First-principles data

compound  space group  case  functional  calculated E<sub>g</sub> [eV]  expt.
FeSi-type AlPt  -  [111] axis strained uniaxially by +2.4%  r2SCAN meta-GGA  0.00  unstrained AlPt (P213): band gap 0 eV (a metal, no gap)
InAg<sub>5</sub>  C2/m, no. 12  -  mBEEF  0.00  -
CaNaAt<sub>3</sub>  P6<sub>3</sub>/mmc, no. 194  P = 1 GPa  r2SCAN meta-GGA  2.16  -
Ba<sub>6</sub>Se<sub>3</sub>TeS<sub>2</sub>  C2/m, no. 12  -  r²SCAN0  3.56  -
CaZnSn  C2/m  -  optB88-vdW  0.00  -
LaAg<sub>4</sub>Ba  F-43m, no. 216  -  HSE12  0.00  -
Al<sub>3</sub>NiLa<sub>4</sub>  Pmm2, no. 25  lattice parameters set to La<sub>4</sub>NiGa<sub>3</sub> values  AM05  0.00  -
CuPtAg  P4/nmm, no. 129  -  DFT-LDA  0.00  -